First-principles data

Calculations on LiCrTiO4 in Imma (+1.6% biaxial strain in the (010) plane) with DFT (PBEsol) yield a volume of 10.3 Å³ per atom. Calculations on intermetallic Ni5Cu3Al4 in No. 156 (P = 15 GPa) with DFT (PBEsol) yield a lattice constant a of 3.921 Å, a lattice constant c of 9.674 Å, a density of 7.633 g/cm³, a mean distance to the nearest neighbour of 2.376 Å, a shortest distance from Al to its first shell of neighbours of 2.348 Å and a longest distance from Al to its first shell of neighbours of 2.872 Å. With GW (G0W0 from PBE), we obtain for stishovite (silicon dioxide) a calculated smallest direct gap of 7.929 eV. Experiment gives it an optical gap of 8.75 eV (single crystal, 290 K, optical absorption threshold). With DFT-LDA, we obtain for hafnium dioxide in No. 137 a volume of 10.6 Å³ per atom. Experiment gives HfO2 (P21/c) a volume of 11.53 Å³/atom (diffraction). Calculations on CuPt-ordered In0.5Ga0.5P with DFT (PBEsol) yield a calculated smallest direct gap of 0.494 eV. Experimentally, it has a band gap of 1.85 eV (CuPt-ordered, 298 K, ordered alloy, smallest gap observed). Calculations on Hf4Ti4Si5 in Cmmm with DFT (PBE) yield a volume of 18.4 Å³ per atom. Calculations on alpha-NaFeO2-type potassium bismuth disulfide with MACE-MPA-0+D3(BJ) (machine-learned potential) yield a volume of 26.6 Å³ per atom. Experiment gives it a volume of 27.18 Å³/atom (293 K, diffraction). With DFT (PBE), we obtain for rock-salt TiN in Fm-3m (-3% biaxial strain in the (001) plane) a density of states within about 0.2 eV of the Fermi level of 0.398 states/eV per atom, a mean Fermi velocity of 7.345 10⁵ m/s, an energy relative to the unstrained cell of 40.71 meV/atom and a mean in-plane stress, positive in tension of -23.84 GPa. Calculations on intermetallic MoAg in No. 65 ([100] axis strained uniaxially by +2.4%) with DFT (PBEsol) yield a density of states within about 0.2 eV of the Fermi level of 0.662 states/eV per atom, a mean Fermi velocity of 5.931 10⁵ m/s, an energy relative to the unstrained cell of 0.426 meV/atom and a uniaxial stress, positive in tension of 0.230 GPa. Calculations on LiZnAuSn in F-43m with DFT (PBEsol) (remark: doubtful) yield a mean Fermi velocity of 10.55 10⁵ m/s. With DFT (PBEsol), we obtain for ordered In0.5Al0.5N in No. 156 ([1-100] axis strained uniaxially by +0.75%) a hole mass (harmonic mean over directions) of 0.416 m_e, an energy relative to the unstrained cell of 0.417 meV/atom and a uniaxial stress, positive in tension of 1.547 GPa. Calculations on ordered Cd0.4Zn0.6Se0.2Te0.8 in No. 160 with MACE-MPA-0 (machine-learned potential) yield a volume of 31.2 Å³ per atom. With SCAN, we obtain for ordered ZnSe0.5S0.5 in No. 115 a volume of 20.9 Å³ per atom. Calculations on PbSiGe2 in No. 156 (P = 6 GPa) with DFT (PBE) yield a lattice constant a of 4.062 Å, a lattice constant c of 6.873 Å, a density of 6.434 g/cm³, a mean distance to the nearest neighbour of 2.448 Å, a shortest distance from Ge to its first shell of neighbours of 2.369 Å and a longest distance from Ge to its first shell of neighbours of 2.676 Å. Calculations on the barium titanium tin oxide Ba2TiSnO6 in No. 25 (+1% equibiaxial strain in (010)) with LAK (remark: doubtful) yield a hole mass (harmonic mean over directions) of 1.148 m_e. With PET-OMat-S (machine-learned potential), we obtain for FePt3Ni2 in P2/m a volume of 13.2 Å³ per atom.